First-principles data

LaAlO3 (lanthanum aluminium oxide) (I4/mcm, no. 140) was studied in PET-MAD-S 1.6 (machine-learned potential), where its average volume per atom equals 10.8 Å^3/atom. Experiment gives LaAlO3 (Pm-3m) a volume of 11.08 Å³/atom (diffraction).
Within r2SCAN meta-GGA, CuAu-I Al0.5Ga0.5As is found to have an average volume per atom of 22.8 Å^3/atom.
Within Tersoff (force field), SiC (carborundum) (Cm, no. 8) (-0.8% uniaxial deformation along [010]) (remark: doubtful: it relaxed to a cell whose proportions differ from the given one's by over 8%) is found to have an average volume per atom of 11.2 Å^3/atom. Experimentally, unstrained SiC (24-layer polytype, R3m) has a volume of 10.37 Å³/atom (diffraction).
Within DFT (PBEsol), Cs2BiSbO4 (P1, no. 1) is found to have an average volume per atom of 23.7 Å^3/atom.
Within rigid-ion Morse (force field), ZrO2 (C2/m) is found to have an average volume per atom of 15.1 Å^3/atom. Experiment gives ZrO2 (P21/c) a volume of 11.70 Å³/atom (diffraction).
Within rigid-ion Morse (force field), ScAl3O6 (P-3m1) (-3% biaxial strain in the (0001) plane) is found to have an average volume per atom of 9.2 Å^3/atom.
Co5Cu3 (Fmm2, no. 42) was studied in SevenNet-0 (machine-learned potential), where its average volume per atom equals 11.4 Å^3/atom.
Within MEAM (force field), Bh-ordered CoPt (at p = 6 GPa) is found to have an average volume per atom of 13.3 Å^3/atom. Measurements on CoPt (P4/mmm) at ambient pressure find a volume of 13.34 Å³/atom (diffraction).
GaAl3P2Sb2 (P-4m2, no. 115) (under biaxial strain of +2% in the (001) plane) was studied in r²SCAN+D3(BJ), where its average volume per atom equals 24.6 Å^3/atom.
CoPdSi2 (P2_1, no. 4) (-1.5% uniaxial deformation along [010]) was studied in DFT (PBEsol), where its average volume per atom equals 12.1 Å^3/atom.
Ba2Cu2VO5 (Cmmm, no. 65) was studied in PBE+U, where its average volume per atom equals 15.8 Å^3/atom.
Within SevenNet-l3i5 (machine-learned potential), Cs2FeGaS4 (C2, no. 5) is found to have an average volume per atom of 32.1 Å^3/atom.
Within PET-MAD-S 1.6 (machine-learned potential), PbHgSeTe (R3m, no. 160) is found to have an average volume per atom of 29.1 Å^3/atom.
Within rigid-ion Morse (force field), ordered Mg0.75Zn0.25O (R-3m, no. 166) (-0.5% uniaxial deformation along [11-20]) is found to have an average volume per atom of 9.4 Å^3/atom.
Within DFT (PBE), ordered Ga0.5Al0.5N (P3m1, no. 156) (P3m1-ordered, unlike-pair fraction 17%) is found to have an average volume per atom of 11.2 Å^3/atom.
ordered Hf0.375Zr0.625N (P-6m2, no. 187) (P-6m2-ordered, unlike-pair fraction 12%) was studied in r2SCAN meta-GGA, where its average volume per atom equals 11.9 Å^3/atom.